| Compound | Symmetry | Functional | Volume [Å3/atom] | measured |
|---|---|---|---|---|
| SrPbSe2 | R-3m | HSE06 | 30.3 | - |
| Zr3Ni4Bi2Sb2 | I-42m | GAM | 21.5 | - |
| Pt2AuSn4 | R-3m | PET-OMat-S (machine-learned potential) | 22.9 | - |
| CoAu2Sn4 | P-1 | SevenNet-0 (machine-learned potential) | 22.4 | - |
| ordered Cs1.5Rb0.5Cd2OSe2 | P1 | SevenNet-0 (machine-learned potential) | 30.9 | - |
| ordered Ag2SiTe2.5Se0.5 | Cm | r2SCAN | 29.4 | - |
| IrIBr2 | C2 | rVV10 | 29.5 | - |
| MgZn2P2 | P-3m1 | PBEsol | 16.9 | - |
| Ag2CuIn | C2/m | r2SCAN | 16.9 | - |
| Hf3Zn2In | P4/mmm | r2SCAN | 18.9 | - |
| disilicon carbide | I-4m2 | non-SCC DFTB (tight binding) | 15.4 | - |
| ferroelectric LiNbO3 | R3c | vdW-DF-cx | 10.7 | volume 10.63 Å³/atom (293 K, diffraction) |
| NbMo2Ir | Ama2 | PET-MAD-S 1.6 (machine-learned potential) | 15.9 | - |
| RbBeCl3 | Cmc21 | PET-OMAD-S (machine-learned potential) | 27.1 | - |
| Ba2Fe3CuGa10 | Cm | PBEsol | 18.2 | - |
| Cr3Rh4 | C2/m | r2SCAN | 12.8 | - |